First-principles data

MgCdZn$_{2}$Se$_{2}$S$_{2}$ [C2], -0.75% biaxial strain in the (001) plane / DFT-HSE06 / calculated minimum vertical band gap 2.744 eV / elastic strain energy 0.701 meV/atom / direction-averaged in-plane stress σ$_{ip}$ (positive for tension) -0.638 GPa
LiSrP [P6$_{3}$/mmc], on the lattice of LiBaP / DFT-HSE06 / calculated E$_{g}$ 1.64 eV
CsHg$_{2}$GaSe$_{4}$ [I222] / DFT-HSE06 / calculated E$_{g}$ 2.38 eV
delafossite AgInO$_{2}$ [R-3m] / QSGW / calculated minimum vertical band gap 3.415 eV [measured: smallest direct gap 3.0 eV (3-layer polytype, powder, diffuse reflectance)]
In$_{2}$Ga$_{2}$Sb$_{3}$As [P3m1], -1.5% biaxial strain in the (0001) plane / DFT (LDA) / volume 28.7 Å³ per atom
Ga$_{6}$PSb$_{5}$ [Pmm2] / DFT-PBEsol / volume 27.0 Å³ per atom
TiMnRhPb [F-43m] / DFT-r2SCAN / volume 15.4 Å³ per atom
AgSc$_{2}$In [P4/mmm] / DFT-PBEsol / N(E) within ~0.2 eV of E$_{F}$ 1.078 states/eV per atom / G$_{Hill}$ 31.52 GPa / Young's modulus (Voigt–Reuss–Hill average) 83.91 GPa / single-crystal elastic constant C11 146.6 GPa / single-crystal elastic constant C12 25.19 GPa / single-crystal elastic constant C13 76.37 GPa